PBE+U predicts that Gd2MoC2 [Pnma] has a maximum site-projected spin moment of 6.940 μ_B.
PBE+U gives Cs2CrOF4 [Cmcm] a maximum site-projected spin moment of 2.090 μ_B.
PBEsol predicts that Rb₂MnTe₂ [Ibam] has a maximum site-projected spin moment of 4.113 μ_B.
LAK predicts that NaLa₂FeO₆ [R-3] (-1% biaxial strain in the (11-20) plane) has a maximum site-projected spin moment of 2.679 μ_B.
PBEsol predicts that SrFe₂P₄O₁₄ [P-1] (remark: not the ground state) has a maximum site-projected spin moment of 4.075 μ_B.
PBE gives Fe₄V₄Si₇ [I4/mmm] a maximum site-projected spin moment of 0.890 μ_B.
r²SCAN predicts that FeVO₂F₄ [P3₁] has a maximum site-projected spin moment of 4.150 μ_B.
PBE gives LuCoSi3 [Cmmm] a maximum site-projected spin moment of 0.000 μ_B.
PBE+U predicts that Na₄SbCoO₅ [Cmcm] has a maximum site-projected spin moment of 2.700 μ_B.
PBE gives NbW₃CrN₅ [P3m1] (-1% biaxial strain in the (0001) plane) (remark: doubtful) a maximum site-projected spin moment of 0.629 μ_B.
PBE+U gives Rb₃NiCrO₄ [Cmcm] a maximum site-projected spin moment of 2.880 μ_B.
PBE predicts that Ni₂₀B₆Sn₃ [Fm-3m] has a maximum site-projected spin moment of 0.000 μ_B.
PBE+U gives Sr₂GdAu₂ [Pnnm] a maximum site-projected spin moment of 7.010 μ_B.
When unstrained Gd2Sn2O7 (pyrochlore, Fd-3m) is measured, the ordered moment is 6 μB (for Gd, 0.1 K, powder neutron diffraction). PBE gives Gd₂Sn₂O₇ [Fd-3m] (-3% biaxial strain in the (001) plane) a maximum site-projected spin moment of 6.773 μ_B, an E_strained − E_unstrained of 26.04 meV/atom and a ⟨σ_∥⟩ (tension positive) of -10.38 GPa.
PBE+U gives BaCr2F10 [Fmm2] a maximum site-projected spin moment of 2.020 μ_B.
PBEsol gives Li₂NiSiO₄ [Fmm2] a maximum site-projected spin moment of 1.523 μ_B and a density of states within about 0.4 eV of the Fermi energy of 0.326 states/eV per atom.